- GaCl₃ (C2/m, monoclinic): HSEsol theoretical least direct gap 5.75 eV
- chalcopyrite LiGaTe2 (I-42d): r2SCANh theoretical least direct gap 2.72 eV [experiment: band gap = 2.31 eV (chalcopyrite)]
- tetragonal Pb₃O₄, based on the r2SCAN crystal structure: CAM-B3LYP theoretical least direct gap 4.82 eV
- LiBa4Ga5Se12 (P-421c): r2SCANh theoretical least direct gap 3.00 eV
- La₄InSbS₉ (P4₁2₁2, tetragonal): B3LYP (remark: it relaxed far from the starting structure) theoretical least direct gap 3.58 eV [experiment: optical gap = 2.07 eV]
- rhombohedral BiI₃: B3LYP (remark: it relaxed far from the starting structure) theoretical least direct gap 3.70 eV [experiment: smallest direct gap = 1.96 eV (single crystal, spectroscopic ellipsometry)]
- cubic double perovskite Ba₂MgWO₆, based on the r2SCAN crystal structure: DD-RSH-CAM with spin-orbit coupling theoretical least direct gap 5.57 eV
- KB₃O₅ (P2₁/c, monoclinic): LAK theoretical least direct gap 5.59 eV
- BaEu₂ZnO₅ (Pnma, orthorhombic): HSE theoretical least direct gap 3.13 eV
- CePO₄ (P2₁/c, monoclinic): revPBE+D3 theoretical least direct gap 0.25 eV
- Ag₅IO₆ (R3̄c, rhombohedral), based on the r2SCAN crystal structure: G0W0 from r2SCAN theoretical least direct gap 1.15 eV [experiment: band gap = 1.4 eV (optical)]
- TiBr₂ (P3̄m1, trigonal): r2SCANh theoretical least direct gap 2.33 eV